Calculated properties

r²SCAN predicts that V12Ga3P (Pmmm) has a resistivity times mean free path along worst axis of 23.0 ×10⁻¹⁶ Ω m².
r²SCAN gives Ca3Pt7Zn2 (R-3m) a reflectance (450 nm) of 57 %, a reflectance (550 nm) of 58 %, a reflectance (633 nm) of 60 % and a reflectance (650 nm) of 60 %.
When Ca3(BO3)2 (R-3c) is measured, the volume is 11.59 Å³/atom (diffraction). r²SCAN gives Ca3(BO3)2 (Pnnm) a volume of 12.4 Å³/atom.
HSE06 predicts that UMoO5 (C2/c) has a sizes of the largest moments within atomic spheres (Mo) of 0.97 μB and a sizes of the largest moments within atomic spheres (U) of 0.18 μB.
r²SCAN predicts that Ca2Au3Ga2 (C2/m) has a quadrupole coupling size (Ga) of 8.13 MHz and a highest NQR line (Ga) of 4.11 MHz.
r²SCAN predicts that HoCrB4 (Pbam) has a formation energy of -0.73 eV/atom.
r²SCAN predicts that Fe2Pd8Ag (C2/m) has a mean Bader charge (Fe) of 0.83 e, a mean Bader charge (Pd) of -0.22 e and a mean Bader charge (Ag) of 0.12 e.
r²SCAN gives Pd2P2O7 (C2/c) a nearest neighbours (P–O) of 1.50 Å and a nearest neighbours (Pd–O) of 2.00 Å.